Calculated properties

C₂Sc₂Zr [R-3m, No. 166] by r²SCAN+rVV10 => volume 16.2 Å³/atom
O₃RuSr [R-3, No. 148] by r²SCAN => volume 13.7 Å³/atom [measured: O3RuSr (Pnma): volume 12.08 Å³/atom (diffraction)]
Cs₂Se₄Si [C2/m, No. 12] by HSEsol => volume 34.9 Å³/atom [measured: volume 35.12 Å³/atom (298 K, diffraction)]
Ag₅₅Al₈Mo [P4/mmm, No. 123] by revTPSS => volume 16.4 Å³/atom
As₃Ho₄Si₂ [P-3m1, No. 164] by r²SCAN => volume 22.2 Å³/atom
Ba₂N₈Zr₅ [Cm, No. 8] by r²SCAN => volume 15.6 Å³/atom
NaLi4H5 [R-3m] by r²SCAN => volume 9.2 Å³/atom
CaLaPd₂ [Pmc2₁, No. 26] by r²SCAN => volume 24.4 Å³/atom
CuO₄Tc [P3₁21, No. 152] by r²SCAN+U => volume 16.5 Å³/atom
C₃ClTi₄ [P6₃/mmc, No. 194] by r²SCAN => volume 11.7 Å³/atom
Mg₁₂RhTe₁₆Zn₃ [I-43m, No. 217] by r²SCAN+rVV10 => volume 32.1 Å³/atom
Ca₂I₄LaP [P3m1, No. 156] by r²SCAN => volume 38.5 Å³/atom
Ti7Ni3Pt6N3 [Pm-3m] by PBEsol => volume 12.6 Å³/atom
N₈O₂Ti₉ [C2/m, No. 12] by r²SCAN => volume 9.9 Å³/atom
O₂Pb [P2/m, No. 10] by r²SCAN => volume 14.8 Å³/atom [measured: O2Pb (P42/mnm): volume 13.87 Å³/atom (diffraction)]
RhAg3 [Cmmm], no spin by r²SCAN => volume 16.2 Å³/atom
Ca₃Mg₃O₁₂Te₂ [R3, No. 146] by r²SCAN+rVV10 => volume 12.5 Å³/atom
Sn₂Ta [Fddd, No. 70] by r²SCAN => volume 22.4 Å³/atom [measured: volume 22.04 Å³/atom (diffraction)]
SrCu16Be7SnSi7Te32 [Cmm2] by HSEsol => volume 25.3 Å³/atom
Zr2Ta2C3 [R-3m] by r²SCAN => volume 13.4 Å³/atom
H₄P₂Sr₃ [C2/m, No. 12] by r²SCAN+rVV10 => volume 19.3 Å³/atom
CuNi₁₂RbSb₂Zn₉ [P4/mmm, No. 123] by r²SCAN => volume 14.1 Å³/atom
GeN₂ScTi₂ [P6₃mc, No. 186] by r²SCAN => volume 12.4 Å³/atom
HfTaMoO6 [P21/c] by r²SCAN+U+rVV10 => volume 11.9 Å³/atom